Calculated properties

| Formula | Space group | System | experiment | Theory | Remark | Result |
|---|---|---|---|---|---|---|
| MgZn2O3 | Cmc21 | Cmc21 chemical order, 44% hetero-pairs | - | DFT-PBE | - | formation energy -1.85 eV atom⁻¹ |
| K4BiNbCl12 | R-3m | - | - | DFT-PBEsol | - | formation energy -1.56 eV atom⁻¹ |
| ordered Sn0.5Ge0.5Sb2Te4 | C2/m | biaxially strained by -2.4% in the (100) plane, cell otherwise fixed | - | DFT (LDA) | - | DOS near E_F (about ±0.4 eV) 0.427 states/eV per atom |
| Hf3WO8 | P1 | - | - | DFT-PBE | - | cell volume per atom 11.5 Å^3/atom |
| AuCu7O4 | P2/m | - | - | MACE-MPA-0+D3(BJ) (machine-learned potential) | doubtful: it relaxed to a cell whose proportions differ from the given one's by over 8%; without LO-TO splitting | highest phonon wavenumber at q = 0 (without LO–TO splitting) 626 cm⁻¹ |
| HfZrO4 | P-4m2 | - | - | TPSS | - | formation energy -3.53 eV atom⁻¹ |
| Pb6SSe2Te3 | C2/m | - | - | PET-OMAD-S (machine-learned potential) | - | bulk modulus 46 GPa |
| Mo2N | I41/amd | biaxially strained by -2.4% in the (001) plane | - | DFT (LDA) | - | DOS near E_F (about ±0.2 eV) 0.650 states/eV per atom |
| antifluorite K2Se | Fm-3m | - | - | GW (G0W0 from PBE) | - | calculated lowest direct bandgap 3.836 eV |
| Ga4TeSe2S | P3m1 | -1.2% biaxial strain in the (0001) plane | - | DFT (LDA) | - | calculated lowest direct bandgap 0.541 eV |
| ZrSiC2 | P3m1 | P3m1 chemical order, 38% hetero-pairs | - | PET-OMat-S+D3(BJ) (machine-learned potential) | - | G_Hill 41.77 GPa; Young's modulus (Voigt–Reuss–Hill average) 115.3 GPa; highest zone-center phonon frequency of the computed cell 803.6 cm⁻¹; energy relative to the P63mc ordering -37.99 meV/atom; isotropic Poisson ratio (VRH) 0.380 |
| ordered Ga0.5Al0.5As | Cm | R3m ordering | - | DFT-PBEsol | doubtful: it includes the strain energy of another functional's geometry | energy relative to the P1 ordering -0.619 meV/atom |
| Bi2Te | P-3m1 | - | - | PBE+D3(BJ) | - | cell volume per atom 33.5 Å^3/atom |
| rutile GeO2 | - | sheared by +4.5% between the [100] and [001] axes | - | DFT-PBE | - | average nearest-neighbor distance 1.878 Å; minimum first-shell coordination distance d_min of Ge 1.878 Å; longest Ge–X distance (X = first-shell neighbor) 1.948 Å |
| Ti4Al2CN | P-3m1 | biaxially strained by +1.5% in the (0001) plane | - | PET-OMat-S (machine-learned potential) | - | strain energy E_s 5.733 meV/atom; direction-averaged in-plane stress σ_ip (positive for tension) 4.389 GPa |
| epsilon-InSe | - | biaxially strained by -2% in the (0001) plane | - | PBE+D3(BJ) | - | strain along the (0001) plane normal 1.462 % |
| cubic BaSnO3 | Pm-3m | - | transverse speed of sound 3.814 km/s (polycrystal, 95% dense, ultrasonic pulse-echo), Debye temperature 522 K (cubic, ceramic, from elastic constants, about 95% dense, ultrasonic pulse-echo) | DFT-PBEsol | - | isotropic aggregate V_S 3.658 km/s; Debye temperature (elastic) 500.5 K |
| Ga2AlAs3 | Imm2 | +3% uniaxial strain along [010], other dimensions held | - | PET-OMAD-S (machine-learned potential) | - | strain energy E_s 7.296 meV/atom; σ_uniaxial (tensile > 0) 3.336 GPa |
| ordered SbP1.5As0.5Ga | Pm | - | - | DFT-PBE | - | cell volume per atom 28.1 Å^3/atom |
| Hf2V | P-3m1 | -1% biaxial strain in the (0001) plane | - | DFT-PBE | - | a-axis lattice constant 3.112 Å; c 13.92 Å; mass density 11.60 g cm⁻³; average nearest-neighbor distance 2.804 Å; minimum first-shell coordination distance d_min of Hf 2.851 Å; longest Hf–X distance (X = first-shell neighbor) 3.196 Å |
| Cu2ScAlO4 | P-3m1 | - | - | GW (G0W0 from PBE) | - | calculated band gap 3.15 eV |
| ordered Mg0.25Cd0.125Zn0.625O | Cm | biaxially strained by -0.5% in the (001) plane | - | DFT-r2SCAN | - | CBM effective mass 0.24 m0 |
| PbAsO3 | Fm-3m | - | - | SevenNet-l3i5 (machine-learned potential) | - | cell volume per atom 12.9 Å^3/atom |
| WSSe | - | 2D slab | - | DFT (LDA) | - | in-plane ⟨Y_2D⟩ 131.7 N/m |
| MoWO6 | Amm2 | - | - | DFT-r2SCAN | doubtful | directionally averaged hole effective mass (harmonic mean) 1.565 m0 |
| MoSe2 | - | 2D slab, strained -1.5% along both in-plane axes | - | DFT-PBEsol | - | calculated lowest direct bandgap 1.736 eV |
| ScGe2SbTe5 | P3m1 | +1.2% strain applied along the [11-20] axis | - | rev-vdW-DF2 | - | calculated lowest direct bandgap 0.385 eV |
| TaMoN2I2 | P-6m2 | - | - | PBE+D3(BJ) | - | DOS near E_F (about ±0.2 eV) 0.703 states/eV per atom |
| BaLaCu2O6 | P4/mmm | - | - | DFT-PBE | - | calculated band gap 0.00 eV |
| HfSiC2 | P63mc | - | - | DFT (LDA) | - | calculated band gap 0.93 eV |
| TiSi5N8 | F-43m | - | - | rSCAN | - | calculated lowest direct bandgap 3.667 eV |
| AlCu | P-6m2 | -1% strain applied along the [1-100] axis | unstrained AlCu (C2/m): volume 14.03 Å³/atom (diffraction) | PET-MAD-S 1.6 (machine-learned potential) | - | cell volume per atom 13.3 Å^3/atom |